[r2SCAN+rVV10] BiCdS2Cl (Pnma): atomic volume = 23.6 Å3/atom [experimental value: volume = 23.76 Å³/atom (293 K, diffraction)]
[r²SCAN] Y10C3Sb4 (I4/mmm): atomic volume = 24.1 Å3/atom
[the study of adsorption in HSE06+D4 (starting from r2SCAN+rVV10's structures)] Cs3P2 (C2/c), (11-1) surface: energy of adsorption of CO from the D4-corrected HSE06 hybrid functional = -1.07 eV
[r²SCAN] Zr3Ni2Zn9 (No. 71): bulk modulus B0 = 122 GPa
[HSE06] Zr8O2N3 (No. 166): net magnetization = 0.00 Bohr magnetons per atom
[r²SCAN] LiRu2O6 (P42/mnm), (213) surface: surface energy σ = 0.77 J/m^2
[r2SCAN+rVV10] NaPm3Se4 (No. 221): lowest antisite pair formation energy = 0.31 eV
[r²SCAN] Ti4C3 (No. 12), dilute Ag dopant: enthalpy of solution of Ag = 3.72 eV, Ag solution enthalpy at saturation = 3.72 eV, volume change per Ag solute atom = 18.7 Å³
[r²SCAN] YRuSn2 (Cmcm): formation energy = -0.56 eV per atom
[the study of adsorption in HSE06 (starting from r2SCAN+rVV10's structures)] (001)-oriented SrCaGe surface (No. 62): sulfur adsorption energy calculated with the HSE06 hybrid functional = -2.31 eV
[PBEsol] Y3Te2Se (No. 12): net magnetization = 0.00 Bohr magnetons per atom
[HSE06 with spin-orbit coupling] Cs2SiS3 (No. 12): offset of the lowest direct bandgap above the fundamental bandgap (HSE06 hybrid functional with spin–orbit interaction) = 0.03 eV, Eg(HSE06) − Eg(HSE06+SOC) = 0.00 eV